RbIrS2 (R-3m) by PBEsol -> bulk modulus 78 GPa
hexagonal Na3P (P63/mmc) by PBEsol -> bulk modulus 26 GPa; vs expt.: bulk modulus = 26.5 GPa (hexagonal Na3As-type, powder, 300 K, XRD pressure-volume data)
SrMg2Cu2 (I4/mmm) by MACE-MPA-0 (machine-learned potential) -> bulk modulus 39 GPa
Ba2NiSeO6 (Fm-3m) by PET-OMat-S (machine-learned potential) (remark: not the ground state) -> bulk modulus 124 GPa